Simulation summary

Ru3Ga in P63/mmc, (0001) surface, 4.4 Å film by BLYP (remark: doubtful: it includes the strain energy of another functional's geometry) → surface energy 1.05 J m⁻²
ordered Sn₀.₅Si₀.₅O₂ in C2 by SevenNet-l3i5+D3(BJ) (machine-learned potential) → Debye temperature (elastic) 239.7 K
stishovite (silicon(IV) oxide), (110) slab, 12.0 Å film by RPBE → calculated E_g 3.82 eV [experiment: bulk SiO2 (P42/mnm): optical gap = 8.75 eV (single crystal, 290 K, optical absorption threshold)]
AlB3P2As2 in R3m, Ge substituting for As (3-fold site), 1 in 8 by PBEsol (remark: doubtful: it includes the strain energy of another functional's geometry) → substitution energy 0.51 eV
GaAl₂ in I4/mmm, (001) slab, 11.7 Å film by PBE+D2 (remark: doubtful) → density of electronic states g(E) within roughly 0.2 eV on either side of the Fermi level 0.393 states/eV per atom
lead monosulfide in I4/mmm, Cl substitutional on S (Cl_S), under -0.5% of biaxial strain in the (001) plane, 1 in 16 by PBE → substitution energy -0.18 eV
Zr2SO3 in Pmn21 by SevenNet-l3i5 (machine-learned potential) → Debye temperature (elastic) 420.1 K
NbC in F-43m by PBE → density of electronic states g(E) within roughly 0.2 eV on either side of the Fermi level 0.501 states/eV per atom, mean carrier speed at the Fermi energy 5.296 10⁵ m/s
CsCuO in Cmcm, (100) slab, 8.9 Å film by PBEsol → calculated lowest direct band-gap energy E_dir 0.759 eV
HfZrS3Se in Cm by HSE06@PBE → calculated E_g 1.45 eV
diniobium pentoxide in Cm by PBEsol → average volume per atom 12.7 Å^3/atom [experiment: Nb2O5 (C2/c): volume = 11.91 Å³/atom (diffraction)]
4H-carborundum, B substitutional on C (B_C) (site 2 of 2), 1 in 16 by PBEsol → a-axis lattice constant 3.092 Å, c-axis length 10.18 Å, average distance from the dopant site to its 4 nearest neighbors 1.948 Å, atomic volume change ΔΩ/Ω_0 1.336 %
Tl₂FeGeTe₄ in I4̄2m, (100) slab, 12.3 Å film by PBEsol → electron affinity χ 4.65 eV
W₂Mo in Cmme, (110) slab, 5.1 Å film by PBE (remark: doubtful: it includes the strain energy of another functional's geometry) → surface energy 3.25 J m⁻²
BaSrCuO₃ in Imm2 by PBE → density of electronic states g(E) within roughly 0.2 eV on either side of the Fermi level 0.128 states/eV per atom
PdNi₂ in P3̄m1 by PBE → density of electronic states g(E) within roughly 0.4 eV on either side of the Fermi level 1.488 states/eV per atom, degree of spin polarisation around E_F -66.67 %, maximum local spin moment 0.770 μ_B